Simulation summary

We ran DFT-HSE06 on the (100) surface of EuFeO3 (space group Pnma) (10.7 Å film) (remark: not the ground state) and found that its maximum local spin moment is 6.113 Bohr magnetons. We ran M08-SO on the Sb_Se[0] defect in Sb2SeTe2 (space group Pnma) (40-atom host supercell) and found that its maximum local spin moment is 0.485 Bohr magnetons. When HfMoZr6O16 (space group I222) is calculated with DFT-PBEsol (remark: doubtful: two programs disagree under PBEsol), the maximum local spin moment is 1.544 Bohr magnetons. When the (001) surface of vanadium(III) oxyfluoride (space group P41212) (6.1 Å thick) is calculated with HSE12, the maximum local spin moment is 1.634 Bohr magnetons. When Ba2La2CoTe2O12 (space group R-3) is calculated with r2SCAN+rVV10, the maximum local spin moment is 2.635 Bohr magnetons. Measurements on it find an ordered moment of 0.63 μB (for Co, 1.6 K, powder neutron diffraction). We ran r2SCAN+SOC on the (110) surface of CoNi5 (space group P4/mmm) (5.2 Å thick) and found that its maximum local spin moment is 2.102 Bohr magnetons and its largest orbital moment magnitude on any atom is 0.087 Bohr magnetons. When the (010) surface of Ca2CrSbO6 (space group P21/c) (11.0 Å thick) is calculated with DFT-PBEsol, the maximum local spin moment is 2.078 Bohr magnetons. We ran SOGGA on the (110) surface of xenotime-type dysprosium arsenate (5.0 Å thick) and found that its maximum local spin moment is 4.815 Bohr magnetons. When the (110) surface of Mn2Fe3Pt2Ni3 (space group P4mm) (5.5 Å thick) is calculated with HSEsol (remark: not the ground state), the maximum local spin moment is 4.582 Bohr magnetons. We ran HISS on the O_i[0] defect in IrCoPbO6 (space group P312) (27-atom host supercell) and found that its maximum local spin moment is 1.286 Bohr magnetons. We ran DFT-r2SCAN on Cs2KNiF6 (space group Fm-3m) and found that its maximum local spin moment is 2.185 Bohr magnetons. When Cs2Mn3Te4 (space group Ibam) is calculated with AM05 (remark: not the ground state), the maximum local spin moment is 4.669 Bohr magnetons. We ran DFT-HSE06 on the (110) surface of MoGaO4 (space group I41md) (9.2 Å film) and found that its maximum local spin moment is 0.897 Bohr magnetons. We ran rVV10 on the Cd_Ga defect in UGa3 (space group Pm-3m) (1 of 24 replaced) (remark: doubtful: the result may have an error that comes from the set-up or the analysis) and found that its maximum local spin moment is 2.119 Bohr magnetons. We ran r2SCAN+D3(BJ) on the v_Ga[0] defect (site 4 of 6) in Ga3NPAs (space group P3m1) (36-atom host supercell) and found that its maximum local spin moment is 0.799 Bohr magnetons. When the (101) surface of Tl2MnCl2Br4 (space group I4/mmm) (22.8 Å thick) is calculated with HISS, the maximum local spin moment is 3.546 Bohr magnetons. When Ca5MnP4 (space group Cm) is calculated with DFT-HSE06 (remark: not the ground state), the maximum local spin moment is 4.385 Bohr magnetons. We ran DFT-HSE06 on the (10-10) surface of ZnRhF6 (space group R-3) (5.8 Å thick) and found that its maximum local spin moment is 0.616 Bohr magnetons. We ran DFT (LDA) on GeCu2O4 (space group C2/c) and found that its maximum local spin moment is 0.455 Bohr magnetons. Experimentally, GeCu2O4 (I41/amd) has an ordered moment of 0.89 μB (for Cu, 2 K, neutron powder diffraction). When the (010) surface of LiLa2ReO6 (space group P21/c) (11.3 Å film) is calculated with DFT-r2SCAN (remark: doubtful: differences from other cells or methods may come from unequal k-meshes, smearings or other settings), the maximum local spin moment is 1.552 Bohr magnetons. When the Cu_Ni defect (next to 4 C) in CsNiC2N2Cl (space group I4/mmm) (1 of 4 replaced) is calculated with DFT-PBEsol, the maximum local spin moment is 1.479 Bohr magnetons. When the (10-10) surface of cobalt(II) oxide (space group P63mc) (9.3 Å thick) is calculated with DFT-PBEsol (remark: not the ground state), the maximum local spin moment is 1.907 Bohr magnetons. We ran DFT-PBEsol on the (001) surface of γ-MnO2 (space group C2/m) (19.6 Å film) (remark: not the ground state) and found that its maximum local spin moment is 2.588 Bohr magnetons. When the v_Ni[0] defect in Fe2CoNi (space group Cm) (36-atom host supercell) is calculated with DFT-r2SCAN, the maximum local spin moment is 2.919 Bohr magnetons.